First-principles data

[PBE] K₂NaCrF₆ [Fm3̄m]: average volume per atom = 14.8 Å3/atom; vs observed: volume 14.17 Å³/atom (293 K, diffraction)
[rVV10] NbW₃Se₈ [P6̄m2], +2% isotropic strain within the (0001) plane: average volume per atom = 22.4 Å3/atom
[PBEsol+D3(BJ)] dicopper tin trisulfide [Cc], +2.4% isotropic strain within the (001) plane: average volume per atom = 19.5 Å3/atom; vs observed: unstrained Cu2SnS3 (Cc): volume 20.11 Å³/atom (diffraction)
[PBEsol] TiNb₂TaSi₄ [Pmm2], -1% strain applied along the [100] axis: average volume per atom = 15.3 Å3/atom
[PET-MAD-S 1.6 (machine-learned potential)] La₂Ag₄MgIn [P4/mmm]: average volume per atom = 23.5 Å3/atom
[PBEsol] ordered AlTa₀.₅Nb₀.₅O₄ [Cm], -4.5% strain applied along the [010] axis: average volume per atom = 11.6 Å3/atom
[PBE] PbSiCSn [P3m1]: average volume per atom = 20.1 Å3/atom
[r²SCAN] Nb₂V₂CN₃ [Imm2], +3% strain applied along the [001] axis: average volume per atom = 10.1 Å3/atom
[LAK] ordered Hf₀.₅Zr₀.₅N [P6̄m2]: average volume per atom = 12.1 Å3/atom
[PBE] ordered Ga₀.₂₅Al₀.₇₅P₀.₂₅Sb₀.₂₅As₀.₅ [Amm2]: average volume per atom = 24.4 Å3/atom
[EAM (force field)] CoPdNi [P3m1], -1% isotropic strain within the (112̄0) plane: average volume per atom = 12.4 Å3/atom
[r²SCAN] Ru11Pt [Pmm2], +1.5% uniaxial strain along [100]: average volume per atom = 13.7 Å3/atom
[MACE-MPA-0 (machine-learned potential)] Sn₃Se₂ [P2₁/m] (remark: doubtful: it relaxed to a cell whose proportions differ from the given one's by over 8%): average volume per atom = 30.1 Å3/atom
[PBE] B2 YCu: average volume per atom = 21.0 Å3/atom
[optB88-vdW] gray selenium (Se): average volume per atom = 26.2 Å3/atom; vs observed: volume 27.10 Å³/atom (diffraction)
[PBE] Be12Pt [I4/mmm]: average volume per atom = 8.4 Å3/atom